Simulation summary

AgHg2InSe4 in I-42m, tetragonal
functional: DFT (r2SCAN)
volume: 28.9 Å³ per atom

Hf3MnN in Cmcm
functional: DFT-PBEsol
volume: 15.2 Å³ per atom

monoclinic GeO2 in P21/c
functional: DFT-PBEsol
volume: 9.3 Å³ per atom
expt.: GeO2 (P42/mnm): volume = 9.26 Å³/atom (diffraction)

rhombohedral KNbO3
functional: hybrid DFT (HSE06)
volume: 12.9 Å³ per atom
expt.: KNbO3 (P4mm): volume = 12.98 Å³/atom (diffraction)

InSbSe3 in P3m1, trigonal
functional: PET-MAD-S 1.6+D3(BJ) (machine-learned potential)
volume: 26.2 Å³ per atom

beta-MoNi4
functional: PET-OMat-S (machine-learned potential)
volume: 11.6 Å³ per atom
expt.: volume = 11.66 Å³/atom (diffraction)

Pb2CdSe2Te in P-3m1, trigonal
functional: MACE-MPA-0 (machine-learned potential)
volume: 29.4 Å³ per atom

SrHN in I4mm
functional: PET-MAD-S 1.6+D3(BJ) (machine-learned potential)
volume: 14.1 Å³ per atom

Sn2SiGeS4Se4 in P1, triclinic
functional: rev-vdW-DF2
volume: 22.7 Å³ per atom

Pb6Sn2Te3SSe4 in Cm
functional: SevenNet-0 (machine-learned potential)
volume: 31.1 Å³ per atom

MoFe4 in I4/mmm, tetragonal
functional: DFT (r2SCAN)
remark: doubtful
volume: 12.4 Å³ per atom

ordered Ta0.5Nb0.5As2 in P2/m, monoclinic
functional: DFT-PBEsol
volume: 17.7 Å³ per atom